First-principles data

We ran PBE on rhombohedral PbZnS₂ (space group R3m, #160) and found that its CBM effective mass is 0.53 m_e.
When rhombohedral BaSiN₂ (space group R3m, #160) is calculated with PBE+D3(BJ), the CBM effective mass is 0.24 m_e.
We ran RPBE on trigonal InGa₂Al₃N₆ (space group P3m1, #156) and found that its CBM effective mass is 0.23 m_e.
When InAlP2 (space group R3m) (+2.4% uniaxial strain along [11-20]) is calculated with r2SCAN+rVV10, the CBM effective mass is 0.38 m_e.
We ran GLLB-SC on orthorhombic Ge₂NI (space group Pmn2₁, #31) and found that its CBM effective mass is 0.59 m_e.
As measured, Cu2O (Pn-3m) has an electron mass of 0.98 m_e. When cuprite Cu₂O is calculated with PBE, the CBM effective mass is 0.93 m_e.
We ran PBEsol on Ag2O3 (space group Fdd2) (-1.5% uniaxial strain along [001], other dimensions held) and found that its CBM effective mass is 0.90 m_e.
We ran WC on trigonal MgNi₂O₃ (space group P3̄m1, #164) and found that its CBM effective mass is 1.09 m_e.
We ran PBEsol on příbramite (CuSbSe2) (space group Pnma) (+1.5% biaxial strain in the (001) plane) and found that its CBM effective mass is 0.34 m_e.
We ran WC on rhombohedral LiAgTa₂O₆ (space group R3, #146) and found that its CBM effective mass is 0.86 m_e.
When rhombohedral PbCdSSe (space group R3m, #160) (pressurized to 4 GPa) is calculated with LDA (VWN), the CBM effective mass is 0.20 m_e.
When monoclinic AlIn₅SbAs₅ (space group Pm, #6) is calculated with r²SCAN (remark: doubtful: the gap is so narrow that the bands may be inverted), the CBM effective mass is 0.02 m_e.
When orthorhombic KLaSn₂O₆ (space group Amm2, #38) (-2% isotropic strain within the (010) plane) is calculated with PBE, the CBM effective mass is 0.21 m_e.
We ran mBJ on rhombohedral PbLa₂TiO₆ (space group R3̄, #148) and found that its CBM effective mass is 1.34 m_e.
In the lab, GaN (P63mc) shows an electron mass of 0.22 m_e (300 K, experimental literature value). When GaN (space group P63/mmc) is calculated with LDA, the CBM effective mass is 0.18 m_e.
We ran PBE+D3(BJ) on W4Se7Te (space group Cm) (+1.2% biaxial strain in the (100) plane) (remark: doubtful) and found that its CBM effective mass is 0.48 m_e.